When BaS2 [C2/c] (+3% biaxial strain in the (001) plane) is calculated with WC, the mean atomic volume is 29.3 Å^3/atom. Measurements on unstrained BaS2 (C2/c) find a volume of 29.04 Å³/atom (diffraction).